First-principles data

formula & symmetry & system & theory & remark & result & experimental value \\
\hline
ordered Ge$_{0.5}$Si$_{0.5}$O$_{2}$ & P$\bar{4}$2$_{1}$m, tetragonal & +0.5% uniaxial strain parallel to [001] & DFT-PBEsol & - & unit cell dimension a 4.298 Å; unit cell dimension c 5.609 Å; calculated density 5.280 g/cm^3; avg. NN distance r$_{NN}$ 1.799 Å; shortest bond length from O to its first coordination sphere 1.782 Å; largest O–ligand distance in the first coordination shell 1.888 Å & - \\
AuGaSeTe & I212121 & - & DFT-PBE & doubtful: it includes the strain energy of another functional's geometry & heat of formation -0.3 eV atom⁻¹ & - \\
indium monosulfide (InS) & - & nanosheet, using the InSe cell parameters & DFT-PBE & - & EA 5.3 eV & - \\
Ti3AlN & Pm-3m & -3% uniaxial strain along [110] & DFT-PBE & - & volume per atom 14 A^3/atom & - \\
Bi$_{2}$Cd$_{3}$Cl$_{8}$S$_{2}$ & C2/m, monoclinic & - & DFT (LDA) & - & Debye temperature Θ$_{D}$ from the average sound velocity 187.7 K & - \\
O$_{6}$ScSn$_{2}$Ta & Fm$\bar{3}$m, cubic & - & WC & - & conduction-band effective mass 0.24 m_0 & - \\
ordered Ge$_{0.625}$Sn$_{0.375}$ & P3m1, trigonal & -3.6% uniaxial strain parallel to [0001] & PET-OMat-S (machine-learned potential) & - & volume per atom 28 A^3/atom & - \\
MgCu2-type Al$_{2}$Ca & - & 2 GPa & DFT-PBEsol & - & electronic DOS in a window of about ±0.2 eV centered on the Fermi energy 0.448 states/eV per atom; melting temperature T$_{m}$ 1595 K & Al2Ca (Fd-3m) at ambient pressure: melting point 1352 K \\
Cd$_{2}$S$_{2}$SeZn & P3m1, trigonal & sheared by +6.75% between the [0001] and [1$\bar{1}$00] axes & PET-OMat-S (machine-learned potential) & - & total energy per atom referenced to zero strain 6.187 meV/atom; σ$_{shear}$ 1.158 GPa & - \\
ordered Ga$_{0.25}$Al$_{0.75}$N & P$\bar{4}$m2, tetragonal & 5 GPa & DFT-PBEsol & - & lowest zone-centre optic mode frequency (negative when imaginary) 182.7 1/cm; average ε$_{∞}$ 4.837; orientationally averaged refractive index in the long-wavelength limit 2.199; refractive index difference n$_{e}$ − n$_{o}$ 0.000 & - \\
Al2B4N5Sb & Cm & - & rVV10 & - & calculated density 2.759 g/cm^3; avg. NN distance r$_{NN}$ 1.591 Å; unit cell dimension a 14.50 Å; lattice parameter b 2.645 Å; unit cell dimension c 9.778 Å; interaxial angle β in the conventional cell 112.0 deg & - \\
ordered W$_{0.5}$Mo$_{0.5}$SSe & P3m1, trigonal & under biaxial strain of +0.5% in the (0001) plane & PET-OMat-S+D3(BJ) (machine-learned potential) & - & total energy per atom referenced to zero strain 0.701 meV/atom; average in-plane stress (tensile positive) 1.192 GPa & - \\
ordered Sc$_{0.6}$In$_{0.2}$Al$_{0.2}$N & Cm, monoclinic & under biaxial strain of +3.6% in the (100) plane, other dimensions fixed & DFT (r2SCAN) & - & harmonic average of the effective mass of holes over crystal directions 0.587 m_0; average in-plane stress (tensile positive) 15.71 GPa & - \\
gallium arsenide (GaAs) & P6$_{3}$/mmc, hexagonal & - & DFT (r2SCAN) & - & compression modulus 82 GPa & GaAs (zincblende, F-43m): bulk modulus 75.5 GPa (300 K) \\
CdGe$_{4}$Ni$_{3}$O$_{8}$ & Pm, monoclinic & - & DFT-PBE & not the ground state & heat of formation -0.8 eV atom⁻¹ & - \\
Ta3VO10 & Pm & +3% biaxial strain in the (001) plane & DFT (r2SCAN) & - & harmonic average of the effective mass of holes over crystal directions 2.772 m_0; total energy per atom referenced to zero strain 18.06 meV/atom; average in-plane stress (tensile positive) 6.919 GPa & - \\
CIn$_{2}$NTi$_{4}$ & P$\bar{3}$m1, trigonal & +3% uniaxial strain parallel to [11$\bar{2}$0] & DFT (LDA) & - & electronic DOS in a window of about ±0.2 eV centered on the Fermi energy 0.385 states/eV per atom & - \\
ordered ZrGe$_{0.5}$Si$_{0.5}$O$_{4}$ & I$\bar{4}$, tetragonal & under biaxial strain of -3% in the (001) plane & DFT-PBEsol & - & unit cell dimension a 4.654 Å; unit cell dimension c 10.80 Å; calculated density 5.835 g/cm^3; avg. NN distance r$_{NN}$ 1.761 Å; shortest bond length from O to its first coordination sphere 1.644 Å; largest O–ligand distance in the first coordination shell 1.748 Å & - \\
Ag$_{2}$I$_{3}$ & R$\bar{3}$c, rhombohedral & using the Ag$_{2}$Br$_{3}$ cell parameters & DFT (r2SCAN) & - & electronic DOS in a window of about ±0.2 eV centered on the Fermi energy 0.792 states/eV per atom & - \\
ordered BaHf$_{0.5}$Zr$_{0.5}$O$_{3}$ & Fm$\bar{3}$m, cubic & - & hybrid DFT (HSE06) & - & calculated smallest valence-to-conduction band gap at the same k-point 4.932 eV & - \\
MoReSe$_{4}$ & P$\bar{6}$m2, hexagonal & - & DFT-PBE & - & calculated band gap E$_{g}$ 0.0 eV & - \\
zinc-blende BeSe & F-43m & +3% shear strain between [110] and [001] & GW (G0W0 from PBE) & - & calculated smallest valence-to-conduction band gap at the same k-point 5.576 eV & unstrained BeSe (zincblende, F-43m): smallest direct gap 5.5 eV (direct gap at zone centre) \\
O$_{6}$PbSr$_{2}$Zr & Fm$\bar{3}$m, cubic & 2.5 GPa & SCAN & - & volume per atom 14 A^3/atom & - \\
NbO$_{6}$Zr$_{2}$ & Immm, orthorhombic & - & SevenNet-l3i5 (machine-learned potential) & - & Voigt–Reuss–Hill shear modulus 78.42 GPa; VRH-averaged elastic modulus E 214.2 GPa; Voigt-Reuss-Hill Poisson ratio ν$_{VRH}$ 0.365; v$_{L}$ (polycrystal) 7.776 km s⁻¹; polycrystalline transverse sound velocity 3.581 km s⁻¹; Debye temperature Θ$_{D}$ from the average sound velocity 536.8 K & - \\
BaGe$_{2}$O$_{6}$Pb & P4/mmm, tetragonal & - & SevenNet-0 (machine-learned potential) & - & lowest zone-centre optic mode frequency (negative when imaginary) -49.32 1/cm & - \\
ordered ScGa$_{0.5}$Al$_{0.5}$O$_{3}$ & R3, rhombohedral & - & DFT (r2SCAN) & - & volume per atom 10 A^3/atom & - \\
In2Al3BN6 & Cm & - & DFT (r2SCAN) & - & conduction-band effective mass 0.27 m_0 & - \\
InN$_{3}$Sc$_{2}$ & C2/m, monoclinic & - & SevenNet-0 (machine-learned potential) & - & heat of formation -1.2 eV atom⁻¹ & - \\
RhRu$_{2}$ & Cmcm, orthorhombic & -0.8% uniaxial strain parallel to [100] & DFT-PBEsol & - & electronic DOS in a window of about ±0.2 eV centered on the Fermi energy 0.854 states/eV per atom; total energy per atom referenced to zero strain 1.385 meV/atom; stress along the uniaxial loading direction (positive for tension) -4.108 GPa & - \\
Ba6In2NF & Fm-3m & -1.2% uniaxial strain along [001] & AM05 & - & electronic DOS in a window of about ±0.2 eV centered on the Fermi energy 0.886 states/eV per atom & - \\
Hg5S2Se3 & I-4m2 & - & PET-OMat-S (machine-learned potential) & - & Voigt–Reuss–Hill shear modulus 15.13 GPa; VRH-averaged elastic modulus E 40.61 GPa; elastic stiffness coefficient c$_{11}$ 68.66 GPa; elastic stiffness coefficient c$_{12}$ 21.80 GPa; elastic stiffness coefficient c$_{13}$ 37.56 GPa; elastic stiffness coefficient c$_{33}$ 54.37 GPa & - \\
Co$_{2}$Ge$_{8}$Ni$_{3}$Pd$_{3}$ & Pm, monoclinic & under biaxial strain of -0.8% in the (100) plane & DFT-PBE & - & unit cell dimension a 5.637 Å; lattice parameter b 3.423 Å; unit cell dimension c 12.08 Å; calculated density 8.505 g/cm^3; avg. NN distance r$_{NN}$ 2.400 Å; shortest bond length from Co to its first coordination sphere 2.385 Å & - \\